First-principles data

At the PBEsol level, BaBiS3 (P-1, no. 2) shows a volume per atom of 27.2 Å^3/atom. At the HSE06 level, Nb3W5 (Im-3m) (-2.4% biaxial strain in the (001) plane) shows a volume per atom of 16.0 Å^3/atom. According to HSE06+D3, Bi2Sb4SeTe8 (P3m1, no. 156) has a volume per atom of 32.3 Å^3/atom. At the PET-OMAD-S (machine-learned potential) level, Ge10SiC (Cm, no. 8) shows a volume per atom of 20.4 Å^3/atom. At the PET-OMat-S (machine-learned potential) level, AuAgS4 (P2/c) (+2% biaxial strain in the (001) plane) shows a volume per atom of 22.2 Å^3/atom. According to PBEsol, VO (P-62m, no. 189) (remark: doubtful) has a volume per atom of 9.4 Å^3/atom. Experimentally, VO (Fm-3m) has a volume of 8.74 Å³/atom (diffraction). According to MACE-MPA-0 (machine-learned potential), Ti3Mn8Al (P3m1) has a volume per atom of 12.5 Å^3/atom. According to PBEsol, Hf5Sb (Cmmm, no. 65) (at 0.5 gigapascals) has a volume per atom of 21.0 Å^3/atom.